DFT results

When Sb4GaVO10 (space group Cm) (ε_biax = -1.6% in the (001) plane) is calculated with PET-OMat-S (machine-learned potential), the volume is 15.0 Å³ per atom.
We ran PET-OMAD-S (machine-learned potential) on TaMoN2 (space group P3m1) (ε_[0001] = -0.5%, uniaxial) and found that its volume is 10.2 Å³ per atom.
We ran revPBE on ordered Si1.5Ge0.5C (space group I-4m2) and found that its volume is 14.3 Å³ per atom.
When CdRhPtBi (space group F-43m) is calculated with MACE-MPA-0 (machine-learned potential), the volume is 19.3 Å³ per atom.
When Mg3Al2N4 (space group C2/c) (ε_[100] = +1.2%, uniaxial) is calculated with DFT-PBE, the volume is 11.1 Å³ per atom.
When CuSnP2 (space group I-42d) is calculated with DFT-PBEsol, the volume is 20.7 Å³ per atom.
When Ba2ZrTiO6 (space group P4/mmm) (ε_biax = -0.8% in the (100) plane) is calculated with DFT-PBEsol, the volume is 13.5 Å³ per atom.
When Co2Pd2SiGe (space group P3m1) is calculated with DFT-PBE, the volume is 13.6 Å³ per atom.
We ran DFT-PBEsol on MgInAlO4 (space group Imma) (ε_[001] = -1%, uniaxial) and found that its volume is 11.1 Å³ per atom.
We ran DFT-PBEsol on ScSi2NbO8 (space group I-4m2) (ε_biax = -3.6% in the (110) plane) and found that its volume is 10.0 Å³ per atom.
Measurements on Fe (Fm-3m) find a volume of 11.58 Å³/atom (diffraction). We ran SCAN on Fe (space group Fm-3m) (remark: doubtful) and found that its volume is 9.9 Å³ per atom.
We ran PET-MAD-S 1.6 (machine-learned potential) on ordered In1.5Ga0.5O3 (space group R3) (ε_[0001] = +2.4%, uniaxial) and found that its volume is 12.0 Å³ per atom.
We ran PBE+U on KFeV2O7 (space group P2/c) and found that its volume is 12.9 Å³ per atom.
When MoFeGa (space group I4mm) (ε_[001] = +2.4%, uniaxial) is calculated with AM05 (remark: doubtful), the volume is 12.8 Å³ per atom.
In the lab, MgO (Fm-3m) shows a volume of 9.35 Å³/atom (300 K, diffraction). When magnesium oxide is calculated with DFT-PBE, the volume is 9.6 Å³ per atom.
We ran DFT (LDA) on ordered In0.5Ga0.5 (space group Aem2) (ε_[001] = +1.2%, uniaxial) and found that its volume is 23.0 Å³ per atom.
We ran MACE-MPA-0 (machine-learned potential) on K2PbSnIBr5 (space group Pmmm) and found that its volume is 43.1 Å³ per atom.
When Nb5C6 (space group P6_3/mcm) is calculated with PET-OMat-S (machine-learned potential), the volume is 12.2 Å³ per atom.
As measured, unstrained ZnSiO3 (C2/c) has a volume of 11.05 Å³/atom (diffraction). We ran PET-OMat-S (machine-learned potential) on ZnSiO3 (space group C2/m) (-2.25% uniaxial strain along [010]) and found that its volume is 9.7 Å³ per atom.
We ran r2SCAN+D4 on InAl2AsP2 (space group Cm) and found that its volume is 22.7 Å³ per atom.
When Ta2NbN3 (space group P-6m2) is calculated with LAK (remark: doubtful: the pseudopotential, basis or grid may have caused an error), the volume is 11.2 Å³ per atom.
When Sr2TiSnO6 (space group P4/mmm) is calculated with DFT-PBE, the volume is 13.2 Å³ per atom.
When SiC (R3m) is measured, the volume is 10.35 Å³/atom (diffraction). When SiC (space group P3m1) is calculated with PET-MAD-S 1.6 (machine-learned potential), the volume is 10.7 Å³ per atom.
In the lab, unstrained FeNi (P4/mmm) shows a volume of 11.49 Å³/atom (diffraction). When L10 FeNi (space group P4/mmm) (ε_biax = -2% in the (001) plane) is calculated with DFT-PBEsol, the volume is 10.6 Å³ per atom.